Calculated properties

At the HISS level, a sheet of HfSn2S6 [P-31m] (3 layers) shows an ionisation energy of 7.87 eV.
According to HSE06, the triclinic BaSiTe3(001) surface [P-1] (7.9 Å film) has an average distance from each atom to its closest neighbor of 2.679 angstrom, a vertical distance between the film's topmost and bottommost nuclei of 6.858 angstrom and a minimum distance between any two atoms of 2.417 angstrom.
According to r²SCAN, neutral O_i in rhombohedral WB2 [R-3m] (36-atom cell) has a DOS near E_F (about ±0.4 eV) of 0.179 states/eV per atom.
According to r2SCAN+SOC, the trigonal ScHf2N3(10-10) surface [P-3m1] (13.7 Å film) has a work function of 4.14 eV.
According to HSE06, a neutral Si-on-Ge antisite in SiGe [Pmmn] (32-atom cell) has a calculated largest gap near E_F of 0.756 eV and a calculated HOMO-LUMO gap of 0.756 eV. When Si0.5Ge0.5 (alloy, amorphous) is measured, the optical gap is 1.43 eV (film, hydrogenated a-Si,Ge:H, about 50 at.% Ge, magnetron sputtered, Tauc plot).
At the HSE06 level, the orthorhombic Ga5P3As2(100) surface [Imm2] (7.8 Å film) shows a calculated E_gap of 1.84 eV. In experiments on bulk GaAs0.4P0.6 (alloy, F-43m), the band gap is 2.1 eV (300 K).
At the r²SCAN level, the (001) surface of IrBi2 [C2/m] (11.4 Å film) shows a work function of 3.96 eV.
At the PET-MAD-S 1.6+D3(BJ) (machine-learned potential) level, trigonal Cs2SnCl6 [P-3m1] shows a V/N of 30.3 Å3/atom. When Cs2SnCl6 (Fm-3m) is measured, the volume is 30.78 Å³/atom (diffraction).
According to r²SCAN, S substituting for C (next to 3 Hf and 3 Zr) in Hf4Zr3C2N5 [Cm] (1 in 6) has an energy of substitution of 0.18 eV.
At the GGA-PBEsol level, Mn substituting for Cu in W2CoPt4Cu [Pmmm] (1 in 4) shows a DOS near E_F (about ±0.4 eV) of 1.127 states/eV per atom and a highest spin magnetic moment among all atomic sites of 1.195 μB.
According to GGA-PBEsol, orthorhombic Y4Ni3PdAs4 [Pmm2] has a formation enthalpy of -1.13 eV atom⁻¹.
At the GGA-PBEsol level, the (100) surface of Nb3Ge2 [P4/mbm] (13.6 Å film) shows a surface energy per unit area of 2.34 J m-2.
According to r2SCAN+D3(BJ), a nanosheet of triclinic CdAlCl4 [P-1] (2 layers) has an ionisation energy of 6.58 eV.
According to HSE06+D3(BJ), a nanosheet of rhombohedral Bi2PoSe2 [R3m] (2 layers) has a calculated E_gap of 0.47 eV.
At the optB88-vdW level, Pt_Pd (5-fold site) in orthorhombic La2Pd3TiGe4 [C222] (1 in 9) shows a DOS near E_F (about ±0.4 eV) of 0.514 states/eV per atom.
At the Stillinger-Weber (force field) level, CdHg3S2SeTe [Amm2] shows a Voigt–Reuss–Hill shear modulus of 21.53 GPa, an E_VRH of 57.14 GPa, a maximum zone-centre phonon frequency ω_max of the modelled cell of 342.9 1/cm, a ΔE_mix vs. Amm2 Cd4S2SeTe and Amm2 Hg4S2SeTe of 10.73 meV atom⁻¹, a Poisson's ratio (Voigt–Reuss–Hill average) of 0.327 and a longitudinal acoustic velocity (polycrystalline average) of 3.374 km/s.
At the r²SCAN level, a neutral Ge vacancy (site 1 of 3) in SrGe2 [Pnma] (24-atom cell, Ge-rich) (remark: doubtful: the cells may be in different spin or electronic states, so their differences needn't come from the stated change) shows a defect formation enthalpy ΔH_f of 1.45 eV.
At the SG4 level, neutral v_In in hexagonal Nb4InSiC2 [P-6m2] (32-atom cell, from the pure elements) (remark: doubtful: it includes the strain energy of another functional's geometry) shows a defect formation enthalpy ΔH_f of 2.68 eV.
At the HSE06 level, the trigonal CrCdO6I(11-20) surface [P312] (5.1 Å film) (remark: not the ground state) shows an EA of 4.75 eV.
According to GGA-PBEsol, neutral v_Ta (site 1 of 3) in monoclinic Ta5NbRu6 [C2/m] (24-atom cell, from the pure elements) has a defect formation enthalpy ΔH_f of 3.36 eV.
At the GGA-PBEsol level, orthorhombic SrCuInS3 [Cmcm] shows a unit-cell edge length a of 3.855 angstrom, a length of lattice vector b of 12.49 angstrom and a unit cell dimension c of 10.04 angstrom.
According to HSE06, the tetragonal Ca4Au5In(110) surface [P4/mmm] (7.6 Å film) has a calculated E_gap of 0.00 eV.
At the mBEEF level, neutral Ir_Rh in tetragonal FeIrRhPd [P4mm] (32-atom cell) shows a DOS near E_F (about ±0.4 eV) of 0.932 states/eV per atom, a spin polarization ratio near the Fermi energy of -1.51 %, a net spin magnetization integrated over the cell of 0.218 μB and a highest spin magnetic moment among all atomic sites of 3.222 μB.
According to HSE06, the (110) surface of Cd2ZnSSe2 [Cmc21] (6.2 Å film) has an ionisation energy of 6.09 eV.
At the GGA-PBEsol level, the hexagonal Ti6MnP2(10-10) surface [P-62m] (17.6 Å film) shows a calculated E_gap of 0.00 eV.
At the rSCAN level, a nanosheet of InS shows an EA of 4.50 eV.
According to SevenNet-l3i5 (machine-learned potential), monoclinic Hg2Zn2STe3 [Cm] has a V/N of 30.6 Å3/atom.
According to PBEsol+DMFT, the monoclinic Ti4CN3(110) surface [P2/c] (7.6 Å film) has a maximum dynamically screened moment of a d shell in the paramagnetic state of 0.072 μB, a max. d-shell μ_inst of 1.484 μB and a quasiparticle mass enhancement 1/Z of 1.146.
According to r2SCAN+SOC, hexagonal Nb4SnC2S [P-6m2] has a DOS near E_F (about ±0.2 eV) of 0.418 states/eV per atom.
According to r²SCAN, Sb_Si in hexagonal Ba5Ga5Si [P-6m2] (1 in 4) (remark: doubtful) has an energy of substitution of -2.27 eV.
According to r²SCAN, monoclinic Al2GaP3 [C2/m] has a unit-cell edge length a of 6.192 angstrom, a length of lattice vector b of 10.81 angstrom, a unit cell dimension c of 3.582 angstrom, a calculated density of 3.672 g/cm3, an average distance from each atom to its closest neighbor of 2.520 angstrom and an average nearest-neighbor distance around P (CN = 6) of 2.537 angstrom.
According to GGA-PBEsol, CsClF [I4/mmm] has a Voigt–Reuss–Hill shear modulus of 8.13 GPa, an E_VRH of 21.49 GPa, an elastic tensor component C11 of 28.03 GPa, an elastic tensor component C12 of 15.69 GPa and an elastic tensor component C13 of 11.22 GPa.